DFT results

monoclinic LaAs2(001) slab in P21/c, film thickness 10.2 Å; PET-MAD-S 1.6 (machine-learned potential); surface energy per unit area: 1.0 J m⁻²
monoclinic ZrAlNb2C3 in Cm; SOGGA11; cell volume per atom: 13 Å³ per atom
Ni2SnSb, (010) film, about 10 Å thick (on the ordered crystal's own axes), with Ge for the outermost Sn; DFT (LDA); WF: 4.6 eV
tetragonal HfTi2Ga2(100) slab in P4/mbm, film thickness 10.8 Å; DFT-r2SCAN; surface energy per unit area: 2.2 J m⁻²
Zr2FeSi2 in C2/m; DFT-PBEsol (remark: without LO-TO splitting); highest optical phonon frequency at Γ: 453 cm-1
tetragonal Ca2Pd7GaP3 in I-4m2, neutral Ca_Pd defect (site 3 of 4), calculated in a cell of 26 atoms; DFT-r2SCAN; density of states within about 0.4 eV of the Fermi energy: 0.378 states/eV per atom
orthorhombic Fe2IrZn in Cmmm, neutral Vac_Zn defect, calculated in a cell of 32 atoms; DFT-PBEsol; density of states within about 0.4 eV of the Fermi energy: 0.909 states/eV per atom; spin polarization near the Fermi level: -21.12 %; total magnetization of the cell: 39.81 μ_B; maximum site-projected spin moment: 2.451 μ_B
monoclinic CoPTe(010) slab in P21/c, film thickness 8.7 Å; mBEEF; WF: 5.0 eV
hexagonal YAu2In in P63/mmc; DFT-PBEsol; cell volume per atom: 21 Å³ per atom [experiment: YAu2In (Fm-3m): volume = 20.58 Å³/atom (diffraction)]
orthorhombic K2PtSb2 in Cmcm; HISS (remark: doubtful); hole effective mass mh* harmonically averaged over directions: 0.310 m0
monoclinic Ti3TaC in C2/m, P_C defect, 1/6 substitution; DFT-HSE06; density of states within about 0.4 eV of the Fermi energy: 0.606 states/eV per atom
tetragonal WO3 in P4/nmm; PET-OMAD-S (machine-learned potential); isotropic shear modulus μ (Hill approximation): 94.72 GPa; Young's modulus (Voigt–Reuss–Hill average): 240.3 GPa; C11: 332.7 GPa; C12: 194.9 GPa; C13: 92.60 GPa; C33: 213.9 GPa